Calculated properties

Measurements on Al4SiC4 (hexagonal wurtzite-type Al4SiC4, P63mc) at ambient pressure find a band gap of 2.5 eV (phase modulated spectroscopic ellipsometry). B1WC gives Al4SiC4 [P63mc] (at 4.5 GPa) a calculated energy band gap of 2.1 eV.
GGA-PBEsol predicts that SrHg4Ge3 [P4/mmm] has a min. optical phonon freq. at Γ (imag. as negative) of 15.39 1/cm.
r²SCAN+D4 gives MgCu2SiSSe3 [P1] (ordered P1 structure with 67% unlike-atom pairs) a calculated energy band gap of 1.6 eV.
r²SCAN predicts that Ba4Zr3O10 [I4/mmm] (at 4 GPa) has a mean atomic volume of 15 A^3/atom.
r²SCAN predicts that LaOsSbO6 [P312] has a mean atomic volume of 14 A^3/atom.
When TiO2 (tetragonal) is measured, the band gap is 3.1 eV. WC predicts that hollandite TiO2 [I4/m] has a calculated energy band gap of 2.6 eV.
PET-OMAD-S (machine-learned potential) predicts that Mo2GaSi [P63/mmc] has a min. optical phonon freq. at Γ (imag. as negative) of 118.8 1/cm.
evGW@r²SCAN predicts that LaAuSeSO8 [P3m1] has a calculated E_g (direct) of 5.193 eV.
LDA predicts that Ca2Zn2S3Se [P3m1] has a calculated E_g (direct) of 1.422 eV.
r²SCAN gives Sr2UCu2S5 [C2/m] (+4.5% shear strain between [001] and [010]) a calculated energy band gap of 0.0 eV.
GGA-PBEsol predicts that Cr8Pt [I4/mmm] (in the V8Pt lattice) has a calculated energy band gap of 0.0 eV.
HSE gives Ta4MgC2As [P-6m2] a compression modulus of 162 GPa.